- padmaite (PdBiSe), (001) facet, 9.6 Å thin film: MGGAC density of states N(E) averaged over approximately EF ± 0.2 eV 0.476 states/eV per atom
- MgZrGe2O7 (C2), neutral vacant O site (Va_O) (site 3 of 4), 33 atoms per supercell: r2SCAN0 calculated largest energy gap near the Fermi level 6.107 eV, calculated occupied-unoccupied gap 6.107 eV
- In5Sn (R32), (10-10) facet, 8.2 Å thin film: HSE calculated E_gap 0.00 eV
- Zr3Ti3CoSeS (P-6): HSE density of states N(E) averaged over approximately EF ± 0.4 eV 0.489 states/eV per atom, polycrystalline shear modulus in the Voigt-Reuss-Hill approximation 88.83 GPa, aggregate Young's modulus Y (VRH) 222.2 GPa, highest Γ-point phonon frequency of the simulation cell 298.8 1/cm, mixing enthalpy with respect to P-62m Zr3Ti3CoSe2 and P-62m Zr3Ti3CoS2 1.128 meV atom⁻¹, ν_VRH 0.251
- TaNb5Mo6 (C2/m), Hf dopant on a Nb site (Hf_Nb) (site 3 of 3), sublattice concentration 1/10: HSE (remark: doubtful: it includes the strain energy of another functional's geometry) substitutional energy 0.63 eV
- V3PtN (C2/m), (100) facet, 4.4 Å thin film: HSE density of states N(E) averaged over approximately EF ± 0.2 eV 0.507 states/eV per atom
- Sc4Sb3Se (Pmm2), neutral vacant Se site (Va_Se), 32-atom cell, μi = μi(pure element): GGA-PBEsol formation enthalpy 4.68 eV
- SnSSe (C2/m), sheet, 1 layer: r2SCAN+D3(BJ) CBM depth below vacuum 5.27 eV
- Hf2Pt2S3Se5 (P3m1), neutral vacant Pt site (Va_Pt) (next to 6 Se), 48-atom cell, μi = μi(pure element): r2SCAN+D3(BJ) formation enthalpy 3.53 eV
- FeCo2Ni (P4mm), (110) facet, 7.0 Å thin film: HISS density of states N(E) averaged over approximately EF ± 0.2 eV 0.138 states/eV per atom, spin polarization ratio near the Fermi energy 40.91 %, highest spin moment of any atom 3.361 μ_B
- Cu2CrGaO4 (C2/m), Mg substituting for Cu, 1 in 8: r2SCAN+rVV10 calculated largest energy gap near the Fermi level 1.320 eV, calculated occupied-unoccupied gap 0.000 eV; vs experiment: CuGa0.5Cr0.5O2 (alloy, rhombohedral delafossite, R-3m): band gap = 2.86 eV (film, 10 K, UV-Vis transmittance)
- ScAg2CoF7 (Imma): HSE (remark: not the ground state) highest spin moment of any atom 2.784 μ_B
- BaPdNiGa (R3m), (11-20) surface, 8.6 Å film: r²SCAN surface energy 0.92 J/m²
- tetradymite-type Sb2SeTe2 (R-3m): vdW-DF2 calculated occupied-unoccupied gap 0.036 eV
- ZrTiS4, sheet: HSE12s CBM depth below vacuum 5.50 eV
- GeSi5 (C2), P dopant on a Ge site (P_Ge), sublattice concentration 1/8: r²SCAN lattice constant a 12.22 Å, lattice constant b 5.443 Å, c-axis lattice parameter 7.741 Å, average bond length at the dopant site (4 nearest neighbors) 2.344 Å, change in cell volume per atom -0.776 %
- TaMoAs2 (P-3m1), (10-10) facet, 8.6 Å thin film: r2SCAN+SOC density of states N(E) averaged over approximately EF ± 0.2 eV 0.738 states/eV per atom
- Y3Fe7Si2 (C2/m), neutral vacant Y site (Va_Y) (16-fold site), 36 atoms per supercell: HISS density of states N(E) averaged over approximately EF ± 0.4 eV 0.342 states/eV per atom, spin polarization ratio near the Fermi energy -20.43 %, cell spin magnetic moment 45.97 μ_B, highest spin moment of any atom 3.075 μ_B
- Ge15Si (Fmm2), Al substituting for Ge (site 4 of 5), 1 in 30: AM05 calculated occupied-unoccupied gap 0.000 eV
- Ta2Ru5As (Pbam), Ti dopant on a Ta site (Ti_Ta), sublattice concentration 1/8: r²SCAN substitutional energy -0.37 eV
- Cs2CaH4 (I4/mmm): GGA-PBEsol volume 22.3 A^3/atom
- Y4Ag4SeS3Te4 (Pm): MACE-MPA-0 (machine-learned potential) S-wave velocity of the polycrystalline material 1.741 km s⁻¹, Debye temperature derived from elastic moduli 195.4 K
- AgBS2 (C2/c), (001) facet, 11.6 Å thin film: HSEsol calculated minimum direct band gap 2.931 eV
- bismuth niobate (I4_1/a), neutral vacant Nb site (Va_Nb), 24 atoms per supercell: TM cell spin magnetic moment 0.998 μ_B, highest spin moment of any atom 0.086 μ_B
- Ti6NO (R-3), C dopant on an O site (C_O), sublattice concentration 1/4: HSE density of states N(E) averaged over approximately EF ± 0.4 eV 0.416 states/eV per atom
- In2AlN3 (P6_3mc), neutral vacant N site (Va_N) (next to 3 Al and 1 In), 48 atoms per supercell: SCAN+rVV10 calculated largest energy gap near the Fermi level 0.966 eV, calculated occupied-unoccupied gap 0.000 eV
- NbO2I (Pnma): rev-vdW-DF2 volume 19.3 A^3/atom
- TiAlNb2C4 (P-1), neutral vacant Ti site (Va_Ti), 32-atom cell, μi = μi(pure element): r²SCAN formation enthalpy 7.66 eV
- Heusler ScPd2Sn, Ta dopant on a Sc site (Ta_Sc), sublattice concentration 1/8: DFT-LDA density of states N(E) averaged over approximately EF ± 0.4 eV 0.465 states/eV per atom
- TiTaMn, (110) thin film, thickness of about 11 Å, with substitution of the outermost Mn by Hf: GGA-PBEsol E_vac − EF 4.25 eV
- SrRuRhP2 (I-4m2), Zr dopant on a Sr site (Zr_Sr), sublattice concentration 1/5: r2SCAN+SOC (remark: doubtful: it includes the strain energy of another functional's geometry) substitutional energy 2.45 eV
- PbSnS2 (R3m): mBJ calculated largest energy gap near the Fermi level 0.878 eV, calculated occupied-unoccupied gap 0.878 eV; vs experiment: PbSnS2 (Pnma): optical gap = 1.05 eV